Computed values

rhombohedral Bi
functional: DFT (PBEsol)
bulk modulus B: 40 GPa
expt.: bulk modulus = 31.5 GPa (I)

rock-salt SnTe (Fm-3m)
functional: revPBE+D3
remark: without LO-TO splitting
maximum zone-center phonon frequency (no LO-TO splitting): 49 1/cm
expt.: zone-centre TO phonon = 3.2 meV (rock salt, 4 K)

Cr1 O6 Sc3 (No. 148)
functional: DFT (r2SCAN)
remark: the highest of several in any direction; with HSE06's ε∞
LO phonon frequency at Γ: 756 1/cm

alpha-Sb$_{5}$O$_{7}$I
functional: BEEF-vdW
unit cell dimension a: 7.118 angstrom
lattice constant b: 13.435 angstrom
unit-cell parameter c: 14.041 angstrom
angle β between lattice vectors a and c: 121.46 °

Ce3Al (P63/mmc)
functional: optB86b-vdW
unit cell dimension a: 6.678 angstrom
unit-cell parameter c: 5.170 angstrom
expt.: a = 7.043, c = 5.451 Å (diffraction)

GdScO3 (Pnma)
functional: vdW-DF-cx
mean atomic volume: 12.4 Å³/atom
expt.: volume = 12.47 Å³/atom (diffraction)

In1 Na1 O2 (No. 166)
functional: revPBE
enthalpy of formation: -1.49 eV/atom

As1 K3 S11 Ta2 (No. 9), r²SCAN-relaxed geometry
functional: B3LYP
remark: it relaxed far from the starting structure
calculated direct band gap: 3.27 eV
expt.: optical gap = 2.21 eV (powder, electronic absorption spectroscopy)

Ir1 Na2 O3 (No. 12)
functional: optB88-vdW
enthalpy of formation: -1.43 eV/atom

La5Ge3 (P63/mcm)
functional: hybrid DFT (HSE06)
site-resolved spin magnetic moment of La: 0.00 μB

MnAl$_{2}$O$_{4}$ spinel
functional: optB88-vdW
unit cell dimension a: 8.241 angstrom
expt.: a = 8.241 Å (spinel)

wurtzite AlN (P63mc), on the r2SCAN structure
functional: DFT (PBEsol)
remark: on the structure from r²SCAN, of the electrons alone, at long wavelengths
n: 2.14
refractive index anisotropy (Δn): 0.0540
expt.: refractive index = 2.1

Ag4 O7 V2 (No. 61)
functional: B3LYP
remark: it relaxed far from the starting structure
enthalpy of formation: -1.56 eV/atom

rock-salt LaN
functional: DFT (PBE)
enthalpy of formation: -1.27 eV/atom
expt.: formation enthalpy = -72 kcal/mol, or -1.56 eV/atom (NaCl type)

zircon-type DyVO$_{4}$
functional: B3LYP
enthalpy of formation: -3.35 eV/atom

rock-salt ZrN (No. 225)
functional: OFR2
bulk modulus B: 255 GPa
expt.: bulk modulus = 216 GPa (single crystal, from measured single-crystal elastic constants)